Calculated properties

* BaSrAl4S4Se4 (C222): PET-OMat-S+D3(BJ) (machine-learned potential) cell volume per atom 25.7 Å^3/atom
* Mg2CdZnSe4 (R3m): PBEsol+D3(BJ) cell volume per atom 19.9 Å^3/atom
* Ba2LaNbO6 (R-3): r²SCAN cell volume per atom 16.2 Å^3/atom; vs lab value: Ba2LaNbO6 (C2/m): volume 15.61 Å³/atom (300 K, diffraction)
* Ag2ZnGeS4 (I-42m): optPBE-vdW cell volume per atom 22.4 Å^3/atom
* SiO2 (Cc): r²SCAN cell volume per atom 15.0 Å^3/atom; vs lab value: volume 14.74 Å³/atom (diffraction)
* V4GaAlN2 (P-6m2): HSE cell volume per atom 11.4 Å^3/atom
* In5AlNP5 (Cm): r²SCAN cell volume per atom 22.9 Å^3/atom
* RbVN2 (Fd-3m): vdW-DF3-opt2 cell volume per atom 17.6 Å^3/atom
* Pt2NiGa (P4/mmm): optB88-vdW cell volume per atom 14.2 Å^3/atom
* BiAlPAs (Cc): MACE-MPA-0 (machine-learned potential) cell volume per atom 25.6 Å^3/atom
* Y2Se2Te (Immm): PET-OMAD-S+D3(BJ) (machine-learned potential) cell volume per atom 29.0 Å^3/atom
* ZnSnBi2 (I-42d), -1.5% [001] uniaxial strain: HISS cell volume per atom 33.9 Å^3/atom